Simulation summary

PBEsol+U run on rock salt NiO (remark: without LO-TO splitting) finished: top zone-centre optical mode = 384 1/cm [lab value: highest zone-centre phonon = 399 cm⁻¹ (at room temperature, by infrared reflectivity, on a single crystal)]
r2SCAN+U run on WMoO4 (space group Cmmm), at 300 K finished: median phonon mean free path for heat conduction = 70 nm, median speed of heat-carrying phonons = 3.6 km/s, median relaxation time of heat-carrying phonons = 20 ps
HSE06+SOC run on Na2SnGe2O6(OH)2 (space group P-1), p-type carriers (remark: The holes are so heavy that they may hop rather than move in bands, which the calculation assumes) finished: Seebeck coefficient S at T = 900 K and doping concentration 1e+18 cm⁻³ = 834 μV K⁻¹, Seebeck coefficient S at T = 900 K and doping concentration 1e+19 cm⁻³ = 636 μV K⁻¹, Seebeck coefficient S at T = 900 K and doping concentration 1e+20 cm⁻³ = 437 μV K⁻¹, Seebeck coefficient S at T = 900 K and doping concentration 1e+21 cm⁻³ = 243 μV K⁻¹
r2SCAN+rVV10 run on GeP2Se6 (space group R3), at 600 K finished: lattice thermal conductivity = 1.3 W/m·K, isotopically pure lattice thermal conductivity = 1.4 W/m·K, lattice thermal conductivity at a grain size of 100 nm = 1.0 W/m·K, thermal diffusivity α (lattice only) = 0.83 mm²/s, volumetric heat capacity at constant volume = 1.63 MJ/(m³ K), heat-capacity-weighted anharmonic phonon linewidth as a percentage of frequency = 3.9